First-principles data

We ran HSE06+D3 on β-acetonitrile (C₂H₃N) (space group Cmc2₁) and found that its volume is 10.1 Å3/atom. When it is measured, the volume is 10.74 Å³/atom (206 K, diffraction).

When AlPd₂Mn (space group I4/mmm) (at the lattice parameters of MnPd₂Ga) is calculated with DFT-PBEsol, the average nearest-neighbor distance ⟨dNN⟩ is 2.673 Å and the average distance from the Al site to its 12 nearest neighbors is 2.714 Å.

We ran DFT-r2SCAN on InPd₅Lu₄ (space group P4/mmm) (at the lattice parameters of Sc₄Pd₅In) and found that its bulk modulus B is 166 GPa.

When Co2AlSi (space group Fm-3m) (spins alternating (001) planes) is calculated with DFT-HSE06, the density of electronic states g(E) within roughly 0.4 eV on either side of the Fermi level is 0.174 states/eV per atom, the maximum spin magnetic moment on a single atom is 1.074 μ_B and the relative energy (reference: run with ferromagnetic initial moments) is 53.76 meV per Co atom.